Relaxed structures from a DFT study of interstitial Co in Sc2O3 (Ia-3)

They can include metastable forms and reference structures, such as a clean host or a free molecule. Learned potentials proposed many of the starting structures, and made any amorphous part.

A periodic cell (CoO48Sc32, charge -1), relaxed in HSE06 with forces of up to 0.20 eV/Å left:
81
Lattice="0 0 -9.8336 0 9.8336 0 9.8336 0 0" pbc="T T T"
Sc 2.424 2.778 -9.82
O 3.582 1.299 -8.928
O 6.301 3.642 -8.916
O 1.399 6.207 -8.922
O 8.387 8.491 -8.945
O 8.851 1.502 -8.589
O 5.849 6.295 -8.55
O 4.06 8.453 -8.562
O 6.227 0.953 -8.469
O 0.948 3.592 -8.546
O 3.627 3.975 -8.453
O 8.541 5.843 -8.465
O 1.413 8.768 -8.38
Co 0.447 0.498 -7.919
Sc 4.943 2.464 -7.755
Sc 9.825 7.397 -7.734
Sc 2.914 0.01 -7.39
Sc 7.799 0.026 -7.406
Sc 2.114 4.94 -7.398
Sc 7.019 4.927 -7.388
Sc 0.012 2.551 -6.983
Sc 4.952 7.393 -7.024
O 8.514 4.058 -6.27
O 3.638 5.871 -6.32
O 6.229 8.91 -6.313
O 1.387 0.918 -6.229
O 4.032 1.409 -6.22
O 5.858 3.547 -6.225
O 0.954 6.321 -6.222
O 8.866 8.391 -6.178
O 6.308 6.218 -5.859
O 3.574 8.541 -5.851
O 8.438 1.332 -5.802
O 1.416 3.664 -5.841
Sc 4.949 0.017 -4.938
Sc 9.831 0.011 -4.947
Sc 2.478 2.113 -4.921
Sc 7.38 2.843 -4.922
Sc 4.918 4.926 -4.931
Sc 0.005 4.952 -4.922
Sc 2.473 7.034 -4.935
Sc 7.378 7.735 -4.923
O 6.3 1.315 -3.983
O 3.54 3.64 -3.975
O 8.452 6.222 -3.978
O 1.394 8.546 -4.005
O 0.948 1.4 -3.649
O 8.906 3.556 -3.636
O 3.984 6.312 -3.636
O 5.855 8.46 -3.64
O 3.636 0.951 -3.545
O 6.208 3.993 -3.533
O 1.305 5.868 -3.538
O 8.55 8.9 -3.519
Sc 4.917 2.468 -2.818
Sc 0.015 7.382 -2.831
Sc 2.125 0.001 -2.487
Sc 7.014 0.019 -2.489
Sc 2.814 4.919 -2.462
Sc 7.736 4.931 -2.469
Sc 0.013 2.475 -2.137
Sc 4.927 7.386 -2.121
O 8.504 1.012 -1.47
O 1.298 3.982 -1.398
O 6.198 5.849 -1.41
O 3.65 8.899 -1.406
O 5.849 1.398 -1.313
O 3.957 3.52 -1.291
O 8.894 6.322 -1.311
O 1.011 8.393 -1.327
O 1.4 1.29 -1.023
O 8.449 3.659 -0.965
O 3.543 6.208 -0.955
O 6.321 8.54 -0.981
Sc 9.749 9.773 -0.161
Sc 4.959 0.005 -0.018
Sc 7.385 2.135 -0.024
Sc 0.009 4.933 -0.01
Sc 4.906 4.909 -0.008
Sc 7.366 7 -0.014
Sc 2.494 7.724 -0.005

A periodic cell (CoO48Sc32, charge +1, net moment 2 μB), relaxed in HSE06:
81
Lattice="0 0 -9.8336 0 9.8336 0 9.8336 0 0" pbc="T T T"
O 3.572 1.301 -8.907
O 6.333 3.625 -8.919
O 1.454 6.215 -8.9
O 8.463 8.547 -8.861
O 8.936 1.419 -8.552
O 4.005 8.453 -8.555
O 6.247 0.965 -8.454
O 0.991 3.541 -8.545
O 3.673 3.994 -8.46
O 5.944 6.339 -8.546
O 1.342 8.918 -8.469
O 8.582 5.907 -8.427
Sc 4.938 2.462 -7.744
Sc 0.155 7.389 -7.735
Sc 2.849 0.024 -7.39
Sc 7.772 0.119 -7.377
Sc 7.067 4.812 -7.39
Sc 2.156 4.909 -7.378
Co 7.421 7.381 -7.382
Sc 0.066 2.47 -7.023
Sc 4.85 7.377 -7.032
O 1.333 0.939 -6.308
O 8.591 3.966 -6.313
O 3.663 5.848 -6.298
O 6.256 8.859 -6.34
O 4.014 1.392 -6.223
O 5.902 3.513 -6.215
O 1.001 6.313 -6.211
O 8.894 8.427 -6.221
O 1.433 3.631 -5.86
O 6.377 6.22 -5.908
O 3.551 8.552 -5.868
O 8.505 1.306 -5.848
Sc 0.048 0.002 -4.916
Sc 4.952 0.011 -4.931
Sc 2.502 2.109 -4.922
Sc 7.425 2.813 -4.908
Sc 0.044 4.925 -4.925
Sc 4.967 4.916 -4.922
Sc 2.499 7.023 -4.904
Sc 7.413 7.736 -4.813
O 6.343 1.298 -3.994
O 3.581 3.632 -3.991
O 8.488 6.21 -3.967
O 1.429 8.545 -3.979
O 0.98 1.388 -3.632
O 8.944 3.535 -3.631
O 4.031 6.308 -3.637
O 5.885 8.469 -3.626
O 3.667 0.943 -3.546
O 6.257 3.979 -3.541
O 1.339 5.86 -3.537
O 8.587 8.9 -3.514
Sc 4.955 2.466 -2.824
Sc 0.06 7.377 -2.816
Sc 2.145 0.013 -2.466
Sc 7.058 0.031 -2.463
Sc 2.861 4.92 -2.468
Sc 7.78 4.902 -2.471
Sc 0.05 2.467 -2.109
Sc 4.945 7.389 -2.119
O 8.582 0.954 -1.393
O 1.338 3.99 -1.388
O 6.251 5.867 -1.42
O 3.666 8.906 -1.398
O 5.895 1.398 -1.303
O 4.025 3.545 -1.301
O 8.954 6.297 -1.307
O 0.975 8.458 -1.297
O 3.576 6.222 -0.955
O 6.35 8.556 -0.965
O 1.425 1.301 -0.943
O 8.496 3.635 -0.94
Sc 7.426 7.03 -0.12
Sc 0.039 0.017 -0.012
Sc 4.96 0.008 -0.009
Sc 7.414 2.12 -0.025
Sc 2.503 2.823 -0.012
Sc 0.053 4.921 -0.002
Sc 4.958 4.931 -0.018
Sc 2.507 7.744 -0.03

A periodic cell (CoO48Sc32, charge +3), relaxed in DD-RSH-CAM:
81
Lattice="0 0 -9.8336 0 9.8336 0 9.8336 0 0" pbc="T T T"
O 3.539 1.298 -8.903
O 6.293 3.656 -8.925
O 1.403 6.195 -8.886
O 8.225 8.481 -8.708
O 8.889 1.387 -8.555
O 3.92 8.444 -8.567
O 6.199 1 -8.457
O 0.96 3.529 -8.537
O 3.642 3.996 -8.477
O 6.059 6.527 -8.493
O 1.264 8.912 -8.472
O 8.496 6.043 -8.222
Sc 4.89 2.465 -7.74
Sc 0.19 7.364 -7.691
Sc 2.801 0.027 -7.396
Sc 7.694 0.176 -7.386
Sc 7.075 4.729 -7.377
Sc 2.135 4.878 -7.367
Co 7.384 7.369 -7.382
Sc 4.745 7.374 -7.072
Sc 0.046 2.439 -7.024
O 6.273 8.696 -6.54
O 1.294 0.909 -6.286
O 8.57 3.904 -6.306
O 3.671 5.826 -6.291
O 8.71 8.212 -6.271
O 3.976 1.376 -6.227
O 5.88 3.518 -6.209
O 1.016 6.294 -6.197
O 6.543 6.258 -6.056
O 1.397 3.606 -5.86
O 3.533 8.542 -5.878
O 8.477 1.249 -5.838
Sc 0.033 0.012 -4.868
Sc 4.872 0.018 -4.905
Sc 2.465 2.099 -4.924
Sc 7.399 2.785 -4.893
Sc 0.018 4.903 -4.915
Sc 4.908 4.854 -4.901
Sc 2.481 7.011 -4.887
Sc 7.39 7.679 -4.743
O 6.291 1.279 -4.009
O 3.56 3.615 -3.99
O 1.392 8.524 -3.973
O 8.459 6.184 -3.917
O 5.842 8.459 -3.669
O 3.629 0.926 -3.558
O 0.942 1.359 -3.627
O 8.905 3.522 -3.62
O 4.013 6.274 -3.639
O 6.231 3.96 -3.541
O 1.313 5.848 -3.535
O 8.558 8.873 -3.53
Sc 4.926 2.448 -2.82
Sc 0.042 7.354 -2.798
Sc 7.026 0.029 -2.479
Sc 2.821 4.912 -2.469
Sc 7.744 4.875 -2.451
Sc 2.114 9.826 -2.462
Sc 0.009 2.456 -2.112
Sc 4.894 7.384 -2.132
O 8.539 0.944 -1.39
O 1.306 3.978 -1.372
O 6.211 5.865 -1.4
O 3.622 8.89 -1.394
O 5.864 1.383 -1.311
O 3.994 3.546 -1.304
O 8.928 6.279 -1.261
O 0.923 8.463 -1.291
O 3.544 6.214 -0.957
O 6.31 8.554 -1.013
O 1.375 1.29 -0.94
O 8.479 3.625 -0.921
Sc 7.38 7.059 -0.187
Sc 4.903 4.893 -0.062
Sc 0.028 0.049 -0.03
Sc 4.918 0.002 -0.015
Sc 7.37 2.119 -0.037
Sc 2.471 2.805 -0.007
Sc 0.065 4.887 -0.026
Sc 2.454 7.727 -0.043

A periodic cell (CoO48Sc32, charge +3, net moment 4 μB), relaxed in DD-RSH-CAM:
81
Lattice="0 0 -9.8336 0 9.8336 0 9.8336 0 0" pbc="T T T"
O 3.538 1.296 -8.907
O 6.289 3.641 -8.926
O 1.399 6.205 -8.884
O 8.302 8.532 -8.77
O 8.898 1.414 -8.562
O 3.927 8.445 -8.573
O 6.207 0.996 -8.462
O 0.958 3.535 -8.534
O 3.64 3.994 -8.472
O 5.992 6.448 -8.532
O 1.285 8.929 -8.479
O 8.496 6.043 -8.197
Sc 4.883 2.456 -7.746
Sc 0.229 7.397 -7.685
Sc 2.808 0.028 -7.396
Sc 7.727 0.211 -7.402
Sc 7.042 4.694 -7.362
Sc 2.127 4.877 -7.368
Co 7.385 7.369 -7.382
Sc 4.706 7.341 -7.079
Sc 0.053 2.449 -7.018
O 6.273 8.695 -6.566
O 1.296 0.91 -6.292
O 8.563 3.908 -6.302
O 3.651 5.809 -6.284
O 3.978 1.37 -6.23
O 5.871 3.491 -6.201
O 1.009 6.293 -6.191
O 8.777 8.29 -6.232
O 6.468 6.206 -5.993
O 1.397 3.609 -5.857
O 3.537 8.533 -5.88
O 8.48 1.264 -5.838
Sc 4.87 0.018 -4.908
Sc 2.465 2.095 -4.918
Sc 7.401 2.783 -4.881
Sc 0.022 4.894 -4.906
Sc 4.922 4.867 -4.899
Sc 2.475 7.007 -4.88
Sc 0.028 9.826 -4.884
Sc 7.403 7.67 -4.724
O 6.29 1.274 -4.01
O 3.559 3.611 -3.987
O 1.393 8.52 -3.971
O 8.466 6.181 -3.915
O 5.844 8.457 -3.679
O 3.627 0.926 -3.559
O 0.946 1.358 -3.627
O 8.909 3.52 -3.614
O 4.007 6.276 -3.64
O 6.231 3.956 -3.535
O 1.313 5.844 -3.531
O 8.559 8.867 -3.512
Sc 4.918 2.453 -2.821
Sc 0.049 7.354 -2.79
Sc 2.109 -0.001 -2.466
Sc 7.026 0.034 -2.481
Sc 2.827 4.905 -2.464
Sc 7.743 4.87 -2.449
Sc 0.017 2.452 -2.109
Sc 4.887 7.384 -2.14
O 8.538 0.948 -1.395
O 1.309 3.978 -1.371
O 6.21 5.871 -1.418
O 3.623 8.894 -1.399
O 5.86 1.384 -1.315
O 3.989 3.546 -1.303
O 8.925 6.281 -1.251
O 0.929 8.462 -1.29
O 3.543 6.219 -0.959
O 6.303 8.558 -1.015
O 1.377 1.294 -0.944
O 8.479 3.631 -0.92
Sc 7.366 7.068 -0.207
Sc 0.014 0.037 -0.031
Sc 4.913 0.011 -0.025
Sc 7.369 2.122 -0.049
Sc 2.471 2.81 -0.012
Sc 0.066 4.886 -0.022
Sc 4.908 4.912 -0.046
Sc 2.461 7.732 -0.05

A periodic cell (CoO48Sc32, charge -1), relaxed in DD-RSH-CAM with forces of up to 0.11 eV/Å left:
81
Lattice="0 0 -9.8336 0 9.8336 0 9.8336 0 0" pbc="T T T"
Sc 2.511 7.729 -9.796
Sc 2.339 2.683 -9.745
O 3.639 1.306 -8.939
O 6.289 3.65 -8.905
O 1.391 6.215 -8.911
O 8.434 8.527 -8.941
O 6.233 0.958 -8.47
O 8.794 1.577 -8.531
O 0.911 3.638 -8.522
O 8.531 5.861 -8.466
O 5.853 6.294 -8.539
O 4.066 8.476 -8.547
O 3.602 3.956 -8.448
Co 0.44 0.43 -8.182
O 1.452 8.711 -8.247
Sc 4.94 2.473 -7.754
Sc 9.827 7.373 -7.702
Sc 7.76 0.038 -7.397
Sc 2.886 0.064 -7.387
Sc 2.118 4.94 -7.395
Sc 7.026 4.934 -7.379
Sc 0.042 2.518 -7.008
Sc 4.944 7.399 -7.02
O 8.542 4.021 -6.289
O 3.64 5.876 -6.305
O 6.238 8.915 -6.306
O 1.378 0.89 -6.171
O 4.026 1.421 -6.22
O 5.875 3.557 -6.222
O 0.956 6.3 -6.211
O 8.869 8.418 -6.184
O 1.408 3.643 -5.855
O 6.309 6.228 -5.857
O 8.472 1.319 -5.836
O 3.585 8.548 -5.846
Sc 0.015 0.013 -4.922
Sc 4.942 0.022 -4.942
Sc 2.469 2.112 -4.915
Sc 7.389 2.836 -4.926
Sc 0.013 4.937 -4.923
Sc 4.921 4.926 -4.921
Sc 2.482 7.037 -4.933
Sc 7.382 7.739 -4.918
O 6.303 1.32 -3.995
O 3.545 3.64 -3.972
O 8.464 6.225 -3.985
O 1.395 8.53 -3.986
O 0.943 1.402 -3.654
O 3.644 0.958 -3.551
O 8.901 3.565 -3.641
O 3.983 6.306 -3.623
O 5.855 8.469 -3.639
O 6.22 3.992 -3.542
O 1.313 5.852 -3.54
O 8.552 8.892 -3.503
Sc 4.913 2.483 -2.806
Sc 0.023 7.36 -2.838
Sc 6.997 0.026 -2.501
Sc 7.729 4.939 -2.466
Sc 2.162 9.829 -2.499
Sc 2.82 4.903 -2.434
Sc 0.02 2.495 -2.152
Sc 4.929 7.38 -2.114
O 8.473 1.064 -1.491
O 1.296 3.971 -1.369
O 6.203 5.857 -1.392
O 3.661 8.891 -1.39
O 5.849 1.393 -1.322
O 3.968 3.532 -1.295
O 8.887 6.337 -1.312
O 1.041 8.368 -1.32
O 1.382 1.269 -1.11
O 8.446 3.681 -0.968
O 6.334 8.543 -0.98
O 3.544 6.218 -0.938
Sc 9.679 9.709 -0.36
Sc 4.967 0.013 -0.016
Sc 7.372 2.171 -0.022
Sc 0.009 4.945 -0.012
Sc 4.882 4.898 -0.005
Sc 7.363 7.008 -0.009

A periodic cell (CoO48Sc32, charge -1), relaxed in DD-RSH-CAM with forces of up to 0.11 eV/Å left:
81
Lattice="0 0 -9.8336 0 9.8336 0 9.8336 0 0" pbc="T T T"
Sc 2.519 7.718 -9.808
Sc 2.312 2.666 -9.689
O 3.67 1.294 -8.955
O 6.286 3.647 -8.901
O 1.401 6.206 -8.916
O 8.463 8.55 -8.88
O 4.083 8.469 -8.551
O 6.232 0.96 -8.469
O 8.783 1.54 -8.534
O 0.858 3.679 -8.509
O 8.529 5.877 -8.463
O 5.856 6.293 -8.54
O 3.591 3.95 -8.438
O 1.474 8.674 -8.267
Co 0.606 0.546 -8.179
Sc 4.937 2.475 -7.758
Sc 0.017 7.346 -7.702
Sc 2.945 0.043 -7.403
Sc 7.729 0.066 -7.384
Sc 2.109 4.941 -7.392
Sc 7.02 4.938 -7.382
Sc 0.013 2.574 -6.993
Sc 4.942 7.39 -7.018
O 8.524 4.052 -6.269
O 3.633 5.875 -6.304
O 6.238 8.919 -6.309
O 1.326 0.881 -6.234
O 4.016 1.408 -6.221
O 5.867 3.557 -6.222
O 0.952 6.299 -6.197
O 8.896 8.467 -6.225
O 6.306 6.231 -5.861
O 8.462 1.337 -5.848
O 1.396 3.639 -5.846
O 3.596 8.537 -5.832
Sc 0.009 0.02 -4.916
Sc 4.942 0.013 -4.925
Sc 2.467 2.103 -4.928
Sc 7.378 2.839 -4.918
Sc 0.009 4.944 -4.9
Sc 4.916 4.926 -4.919
Sc 2.479 7.039 -4.917
Sc 7.395 7.747 -4.938
O 6.3 1.316 -3.994
O 3.537 3.627 -3.983
O 8.458 6.235 -3.982
O 1.389 8.543 -3.984
O 0.956 1.408 -3.657
O 3.639 0.95 -3.554
O 8.897 3.564 -3.634
O 3.981 6.298 -3.62
O 5.87 8.455 -3.642
O 8.543 8.908 -3.566
O 6.214 3.992 -3.541
O 1.307 5.859 -3.527
Sc 4.911 2.477 -2.803
Sc 0.003 7.383 -2.826
Sc 7.017 0.011 -2.494
Sc 7.726 4.939 -2.464
Sc 2.157 9.831 -2.48
Sc 2.817 4.891 -2.429
Sc 0.024 2.491 -2.138
Sc 4.932 7.373 -2.12
O 8.464 1.087 -1.512
O 1.3 3.958 -1.358
O 6.209 5.861 -1.382
O 3.673 8.891 -1.401
O 5.859 1.388 -1.323
O 3.988 3.537 -1.304
O 8.88 6.33 -1.311
O 1.07 8.344 -1.329
O 1.351 1.241 -1.066
O 8.443 3.683 -0.964
O 6.335 8.537 -0.969
O 3.555 6.209 -0.942
Sc 9.582 9.607 -0.429
Sc 4.975 0.011 -0.027
Sc 7.372 2.174 -0.029
Sc 4.881 4.889 -0.01
Sc 0.009 4.953 -0.021
Sc 7.369 7.017 -0.011

A periodic cell (CoO48Sc32, charge -3), relaxed in DD-RSH-CAM with forces of up to 0.15 eV/Å left:
81
Lattice="0 0 -9.8336 0 9.8336 0 9.8336 0 0" pbc="T T T"
Sc 9.826 0.104 -9.791
Sc 9.826 4.965 -9.828
Sc 7.387 7.019 -9.808
Sc 2.236 2.575 -9.54
O 3.693 1.285 -8.977
O 6.255 3.624 -8.891
O 1.402 6.199 -8.905
O 8.401 8.561 -8.884
O 1.256 8.752 -8.754
O 8.671 1.498 -8.572
O 4.009 8.383 -8.578
O 6.169 0.907 -8.46
O 0.812 3.67 -8.492
O 8.493 5.841 -8.474
O 5.846 6.284 -8.529
O 3.56 3.92 -8.426
Sc 4.917 2.456 -7.742
Sc 0.054 7.505 -7.643
Co 1.023 0.143 -7.456
Sc 2.064 4.942 -7.374
Sc 7.017 4.919 -7.383
Sc 3.102 9.797 -7.379
Sc 7.698 9.828 -7.382
Sc 9.819 2.443 -7.082
Sc 4.928 7.353 -7.008
O 8.492 4.007 -6.269
O 3.601 5.86 -6.312
O 6.151 8.908 -6.303
O 3.989 1.399 -6.185
O 5.838 3.532 -6.213
O 0.906 6.28 -6.203
O 8.647 8.275 -6.167
O 1.165 1.187 -6.014
O 8.359 1.264 -5.877
O 6.257 6.189 -5.85
O 1.389 3.702 -5.835
O 3.656 8.496 -5.769
Sc 2.411 7.072 -4.97
Sc 9.829 9.708 -5.047
Sc 4.932 0.009 -4.884
Sc 2.416 2.149 -4.856
Sc 7.379 2.804 -4.934
Sc 4.878 4.913 -4.918
Sc 9.821 4.917 -4.926
Sc 7.313 7.687 -4.875
O 6.31 1.302 -3.956
O 3.526 3.64 -3.964
O 8.412 6.182 -3.958
O 1.372 8.531 -3.975
O 8.879 3.529 -3.624
O 6.205 3.983 -3.551
O 3.97 6.293 -3.625
O 5.822 8.466 -3.596
O 3.621 0.962 -3.522
O 0.956 1.405 -3.546
O 1.279 5.859 -3.53
O 8.502 8.841 -3.513
Sc 4.908 2.47 -2.806
Sc 9.818 7.384 -2.821
Sc 2.066 0.007 -2.482
Sc 7.709 4.918 -2.453
Sc 7.041 9.831 -2.464
Sc 2.795 4.882 -2.426
Sc 0.003 2.471 -2.115
Sc 4.907 7.355 -2.114
O 8.509 0.995 -1.42
O 4.077 3.595 -1.355
O 6.196 5.852 -1.375
O 0.93 8.447 -1.39
O 3.623 8.864 -1.419
O 5.839 1.355 -1.324
O 1.281 3.962 -1.349
O 8.87 6.323 -1.302
O 1.364 1.281 -0.994
O 8.413 3.655 -0.956
O 3.525 6.188 -0.965
O 6.318 8.517 -0.969
Sc 2.425 7.701 -0.087
Sc 7.325 2.135 -0.03
Sc 4.857 4.885 -0.004
Sc 4.948 9.807 -0.044

A periodic cell (CoO48Sc32, charge +2, net moment 3 μB), relaxed in DD-RSH-CAM:
81
Lattice="0 0 -9.8336 0 9.8336 0 9.8336 0 0" pbc="T T T"
O 3.502 1.303 -8.89
O 1.377 6.225 -8.904
O 8.461 8.555 -8.923
O 6.385 3.624 -8.81
O 0.971 3.542 -8.551
O 8.796 1.482 -8.536
O 3.625 4.008 -8.471
O 8.539 5.904 -8.457
O 5.858 6.337 -8.547
O 3.962 8.462 -8.536
O 1.278 8.919 -8.465
O 6.215 1.038 -8.367
Sc 4.747 2.475 -7.724
Sc 0.025 7.382 -7.744
Co 7.368 2.468 -7.381
Sc 2.11 4.956 -7.39
Sc 7.025 5.095 -7.373
Sc 7.712 9.675 -7.389
Sc 2.793 9.814 -7.374
Sc 0.157 2.46 -7.038
Sc 4.879 7.386 -7.018
O 8.522 3.897 -6.397
O 1.278 0.927 -6.291
O 3.624 5.849 -6.297
O 6.197 8.866 -6.305
O 3.932 1.393 -6.211
O 5.941 3.454 -6.227
O 0.942 6.307 -6.226
O 8.88 8.432 -6.215
O 8.352 1.312 -5.953
O 1.401 3.633 -5.873
O 3.527 8.545 -5.859
O 6.276 6.215 -5.84
Sc 4.906 0.006 -4.917
Sc 2.45 2.105 -4.893
Sc 0.016 4.937 -4.929
Sc 4.898 4.92 -4.899
Sc 2.455 7.029 -4.92
Sc 7.361 7.727 -4.892
Sc 9.822 9.819 -4.911
Sc 7.377 2.813 -4.759
O 3.528 3.622 -3.975
O 8.455 6.213 -3.999
O 1.362 8.548 -3.988
O 6.296 1.299 -3.945
O 0.915 1.384 -3.637
O 8.909 3.558 -3.636
O 1.292 5.861 -3.557
O 3.974 6.293 -3.626
O 5.847 8.459 -3.623
O 3.609 0.946 -3.542
O 6.202 3.977 -3.513
O 8.525 8.895 -3.541
Sc 4.878 2.457 -2.807
Sc -0.001 7.381 -2.821
Sc 2.095 0.009 -2.466
Sc 2.808 4.928 -2.462
Sc 7.731 4.958 -2.466
Sc 7.005 9.81 -2.464
Sc 0.024 2.478 -2.121
Sc 4.904 7.387 -2.108
O 8.534 0.958 -1.416
O 1.294 3.99 -1.388
O 6.212 5.874 -1.388
O 3.612 8.908 -1.374
O 5.829 1.377 -1.293
O 3.988 3.552 -1.292
O 8.89 6.309 -1.306
O 0.93 8.476 -1.303
O 1.375 1.315 -0.953
O 8.441 3.639 -0.984
O 3.541 6.222 -0.941
O 6.282 8.556 -0.93
Sc 7.361 2.124 -0.17
Sc 0.006 0.015 -0.03
Sc 2.453 2.832 -0.036
Sc 9.831 4.929 -0.01
Sc 4.915 4.951 -0.018
Sc 7.376 7.042 -0.037
Sc 2.45 7.742 -0.009
Sc 4.886 9.831 -0.001
